Calculated properties

## C6H6Cl2N2O (space group #2)
rVV10 results
formation energy per atom: -0.3 eV atom⁻¹

## C28H16S2 (space group #14), at a pressure of 1.5 GPa
HISS results
calculated Eg (direct): 2.963 eV

## Sn3CuNi2 (space group R-3c)
r2SCAN results
mass density: 8.522 g/cm³
average nearest-neighbour interatomic distance: 2.544 angstrom
a-axis length: 6.928 angstrom
c-axis length: 15.11 angstrom
mean distance between the nickel site and the 8 closest atoms: 2.597 angstrom

## BaCdMnZn2As2O2 (space group #107), at the lattice parameters of BaSrMnZn2As2O2
PBEsol results
density of states within about 0.2 eV of the Fermi energy: 0.152 states/eV per atom
electron spin polarization in an energy window around EF: 34.08 %
maximum local spin moment: 3.977 μB

## C7H5NO5 (space group #2), -0.8% equibiaxial strain in (100)
HSE06+D3 results
calculated Eg (direct): 3.642 eV
ΔE vs. the undeformed cell: 0.176 meV per atom
average in-plane normal stress (+ tensile, − compressive): -0.176 GPa

## FeMg6Ge2 (space group #189), -4.5% equibiaxial strain in (11-20)
HSE03 results
calculated electronic band gap: 0.0 eV

## Cd2Zn4S5Te (space group #143)
r2SCAN results
average electron effective mass: 0.17 mₑ

## HfTa3C2 (space group #12)
rVV10 results
remark: doubtful: it includes the strain energy of another functional's geometry
formation energy per atom: -0.6 eV atom⁻¹

## LaCuS2 (space group #194)
HSE06 results
calculated electronic band gap: 3.2 eV

## ordered SrCaSi0.5Ge0.5 (space group #74), +3% equibiaxial strain in (001)
MVS results
orientationally averaged effective hole mass (harmonic average): 0.717 mₑ

## ordered CuGeS0.5Se1.5 (space group #65)
r2SCAN results
mass density: 6.119 g/cm³
average nearest-neighbour interatomic distance: 2.567 angstrom
a-axis length: 7.542 angstrom
cell parameter along the b axis: 10.33 angstrom
c-axis length: 3.771 angstrom
mean distance between the copper site and the 6 closest atoms: 2.639 angstrom

## Ti5Si (space group #155)
PBEsol+DMFT results
largest long-lived d-shell local moment in the paramagnetic state: 0.175 μB
largest unscreened (instantaneous) d-shell local moment: 1.667 μB
m*/m_band: 1.203

## ordered InP0.5As0.5 (space group #6), +1% equibiaxial strain in (100)
PET-OMAD-S (machine-learned potential) results
volume: 27 Å³/atom

## FeSeO (space group #14), at a pressure of 10 GPa
PBEsol results
calculated Eg (direct): 0.667 eV

## Sn2MnTe4 (space group #12), moments aligned in the same direction
SOGGA results
magnetization M: 0.5 Bohr magnetons per atom

## phosphorus (space group #166), -1.2% strain applied along the [0001] axis
r2SCAN+D3(BJ) results
volume: 25 Å³/atom
experiment: unstrained P (Cmce): volume = 19.03 Å³/atom (293 K, diffraction)

## La2STeH2 (space group #164), +1% strain applied along the [1-100] axis
HSE06 results
calculated electronic band gap: 2.5 eV

## C13H6F4O4Te (space group #19)
r2SCAN+D3(BJ) results
volume: 11 Å³/atom

## C12H24N2Te2 (space group #2)
PET-OMAD-S+D3(BJ) (machine-learned potential) results
volume: 9 Å³/atom

## RuCo4Ni3 (space group #47)
r2SCAN results
remark: doubtful: it includes the strain energy of another functional's geometry
formation energy per atom: 0.1 eV atom⁻¹

## CuMn2GeO6 (space group #146)
PBEsol results
calculated electronic band gap: 0.0 eV

## C40 chromium disilicide (space group #180), +0.5% strain applied along the [0001] axis
HSE06 results
calculated electronic band gap: 1.2 eV
experiment: unstrained CrSi2 (C40, P6222): band gap = 0.35 eV (single crystal)

## ordered Sc0.6In0.2Al0.2N (space group #160), at a pressure of 4 GPa
r2SCAN results
volume: 11 Å³/atom

## Ga2Al4P5As (space group #8), (001) plane strained biaxially by +3%, remaining dimensions unchanged
PBEsol results
orientationally averaged effective hole mass (harmonic average): 0.273 mₑ
ΔE vs. the undeformed cell: 21.37 meV per atom
average in-plane normal stress (+ tensile, − compressive): 5.231 GPa

## Ti5Pt3Ni2Ge5 (space group C2), at 15 GPa
HSE12 results
calculated Eg (direct): 1.454 eV

## VPd7 (space group #139)
MEAM (force field) results
volume: 15 Å³/atom

## Ag2MgC2O6 (space group R-3), on the lattice of Na2MgC2O6
PBEsol results
remark: doubtful
orientationally averaged effective hole mass (harmonic average): 3.490 mₑ

## Fe2CoMn3Ni2 (space group #160)
PET-OMat-S (machine-learned potential) results
bulk modulus B: 75 GPa

## BeCd3S4 (space group #121)
PBEsol results
orientationally averaged effective hole mass (harmonic average): 0.368 mₑ
isotropic shear modulus μ (Hill approximation): 24.78 GPa
Young's modulus (Voigt–Reuss–Hill average): 66.48 GPa
C11: 91.23 GPa
C12: 59.55 GPa

## Hg2Pb3SnS6 (space group #156)
r2SCAN results
volume: 24 Å³/atom

## vanadium pentoxide (space group #55)
GLLB-SC results
calculated electronic band gap: 2.5 eV
experiment: V2O5 (Pmmn): band gap = 2.3 eV

## FeRh2Ge (space group #225), at the lattice parameters of FeCo2Ge
PBEsol results
magnetization M: 0.8 Bohr magnetons per atom
experiment: unstrained FeRh2Ge (L21 type, tetragonally distorted, I4/mmm): saturation moment per atom = 0.547 μB (77 K, in 3 kOe field, may be unsaturated)